Ca4PrO(BO3)3 (Cm): theory against experiment

Volume. Calculations give 12.88 Å³/atom with DFT-HSE06, 12.21 Å³/atom with DFT (LDA), 12.87 Å³/atom with PBE0, 12.83 Å³/atom with DFT-r2SCAN, 12.52 Å³/atom with HSE06+D3, 12.7 Å³/atom with r²SCAN0, 12.54 Å³/atom with HSEsol, 12.66 Å³/atom with DFT-PBEsol, 13.52 Å³/atom with revPBE, 13.15 Å³/atom with DFT-PBE, 12.69 Å³/atom with r²SCAN+D3, 12.69 Å³/atom with r²SCAN+rVV10, 13.17 Å³/atom with B3LYP and 13.5 Å³/atom with BLYP. Experiment gives 13.05 Å³/atom (296 K, diffraction).